According to r2SCAN meta-GGA, baddeleyite-type TiO2 has an EFG Vzz (Ti) of 2.70 ×10²¹ V/m², a ηQ(Ti) of 0.37, a Ti quadrupolar coupling magnitude of 16.1 MHz and a highest Ti NQR frequency of 3.40 MHz. When TiO2 (I41/amd) is measured, the quadrupole coupling is 4.79 MHz (for Ti, for ⁴⁹Ti, at room temperature, by nuclear magnetic resonance, on a powder). When TiO2 (P42/mnm) is measured, the field gradient asymmetry is 0.19 (for Ti, at room temperature, by nuclear magnetic resonance, on a powder).